With HSE06, we obtain for rhombohedral AgBiSe2 in R-3m a calculated E$_g$^dir of 1.37 eV.
Calculations on HgTe in P-1 with HSE06 yield a calculated E$_g$^dir of 1.37 eV. As measured, HgTe (zincblende, F-43m) has a band gap of 0.0 eV (298 K, zero-gap, direct).
With HSE06, we obtain for trigonal AgAlS$_2$ (silver aluminum sulfide) in P3m1 a calculated E$_g$^dir of 2.98 eV. In experiments on AgAlS2 (I-42d), the band gap is 3.13 eV (single crystal, room-temperature gap).
With HSE06, we obtain for tetragonal Tl$_2$AlF$_5$ (thallium aluminum fluoride) in P4/mbm a calculated E$_g$^dir of 5.06 eV.
With r2SCANh, we obtain for trigonal GeO$_6$PbTe in P312 a calculated E$_g$^dir of 3.91 eV, a calculated band gap with SOC of 3.43 eV, a volumetric mass density of 6.82 g/cm^3 and an energy above the convex hull of competing phases of -33 meV atom⁻¹.
With r2SCANh, we obtain for AgPa(BO3)2 in R-3 a calculated E$_g$^dir of 3.65 eV and a volumetric mass density of 6.02 g/cm^3.
Calculations on double perovskite BiCl$_6$Cs$_2$Na with HSE06 yield a calculated E$_g$^dir of 4.87 eV.
With HSE06, we obtain for monoclinic RbTlO (rubidium thallium oxide) in C2/m a calculated E$_g$^dir of 2.47 eV and a volumetric mass density of 6.46 g/cm^3.
Calculations on Mg4FeO5 in Cm with r2SCAN+U yield a calculated E$_g$^dir of 1.48 eV.
With HSE06, we obtain for rhombohedral Ho$_2$S$_3$ (holmium sulfide) in R$\bar{3}$ (remark: 4f levels left out) a calculated E$_g$^dir of 3.50 eV. When Ho2S3 (monoclinic, P21/m) is measured, the band gap is 2.58 eV.
Calculations on Cu3TaTe4 in P-43m with HSE06 yield a calculated E$_g$^dir of 2.28 eV.
With r2SCAN, we obtain for orthorhombic BaFe$_2$Se$_4$ (barium iron selenide) in Cccm a calculated E$_g$^dir of 1.52 eV.
With r2SCAN, we obtain for Ba2SrCu3O6 in C2/m a calculated E$_g$^dir of 1.18 eV.
Calculations on orthorhombic CuHgPS$_4$ in Pna2$_1$ with r2SCAN+rVV10 yield a calculated E$_g$^dir of 1.11 eV.
With r2SCAN+rVV10, we obtain for tetragonal Bi$_2$O$_4$Sr$_2$Te in I4$_1$/amd a calculated E$_g$^dir of 1.94 eV.
With HSE06, we obtain for triclinic H$_4$N$_2$P$_4$S$_4$ in P1 a calculated E$_g$^dir of 3.28 eV.